Task: estimate the PET-OMAD-S (machine-learned potential) result for B₃P₂N [No. 156].
Answer: lowest optical phonon at the zone centre (negative if imaginary) 130.4 cm⁻¹

Task: estimate the PBEsol+D3(BJ) result for CdBeZn₂S₄ [No. 156] (strained +2.25% in shear between [11̄00] and [0001]).
Answer: energy relative to the unstrained cell 0.722 meV/atom and shear stress 0.552 GPa

Task: estimate the HSE06 hybrid DFT result for Ba₂PtAgN [No. 123].
Answer: density of states within about 0.2 eV of the Fermi level 0.333 states/eV per atom, shear modulus (Hill average) 28.94 GPa, Young's modulus (Hill average) 74.39 GPa, elastic constant C11 85.81 GPa, elastic constant C12 23.03 GPa and elastic constant C13 30.36 GPa

Task: estimate the HSE06 hybrid DFT result for ordered InP₀.₂₅Sb₀.₇₅ [No. 160].
Answer: elastic constant C33 94.01 GPa, elastic constant C44 22.30 GPa, Poisson's ratio (Hill average) 0.280, Vickers hardness (empirical estimate) 3.751 GPa, longitudinal speed of sound in a polycrystal 3.865 km/s and transverse speed of sound in a polycrystal 2.137 km/s

Q: What does AM05 give for Cd₂PdCuP₂ [No. 187]?
A: The volume is 17.1 Å³ per atom.

Q: What does HSE06 hybrid DFT give for Li₂LaRhO₄ [No. 10]?
A: The calculated smallest direct gap is 3.084 eV.

Task: estimate the PET-MAD-S 1.6 (machine-learned potential) result for CaCd₂ZnTe₄ [No. 82].
Answer: volume 35.4 Å³ per atom

Task: estimate the PET-OMat-S (machine-learned potential) result for LaScS₂ [No. 160] (remark: without LO-TO splitting).
Answer: top optical phonon 303 cm⁻¹

Task: estimate the r2SCAN meta-GGA result for zinc indium selenide [No. 111] (ε_biax = +2% in the (001) plane, all other strains zero) (remark: without LO-TO splitting).
Answer: top optical phonon 204 cm⁻¹

Task: estimate the r2SCAN meta-GGA result for ordered In₀.₂₅Al₀.₇₅As [No. 215] (under uniaxial strain of -1.6% in the [001] direction) (remark: without LO-TO splitting).
Answer: top optical phonon 372 cm⁻¹

Task: estimate the HSE06 hybrid DFT result for strontium peroxide [No. 63] (under uniaxial strain of +2.25% in the [001] direction).
Answer: calculated smallest direct gap 4.813 eV

Task: estimate the evGW0@PBEsol result for Pb2SeTe [P-3m1].
Answer: calculated smallest direct gap 1.259 eV
In the lab, PbSe0.5Te0.5 (alloy, Fm-3m) shows a band gap of 0.3 eV (300 K, optical gap).

Task: estimate the MEAM (force field) result for CSi3 [P-6m2] (+0.75% biaxial strain in the (0001) plane).
Answer: volume 15.3 Å³ per atom

Task: estimate the PBEsol+D3 result for BaSrBiF [No. 129].
Answer: elastic constant C13 22.81 GPa, elastic constant C33 49.62 GPa, elastic constant C44 13.43 GPa, Poisson's ratio (Hill average) 0.307, longitudinal speed of sound in a polycrystal 2.876 km/s and transverse speed of sound in a polycrystal 1.516 km/s

Q: What does vdW-DF-cx give for PtAg₅ [No. 65]?
A: The density of states within about 0.2 eV of the Fermi level is 0.265 states/eV per atom.

Task: estimate the DFT (PBEsol) result for La₃CaAu [No. 221].
Answer: volume 39.8 Å³ per atom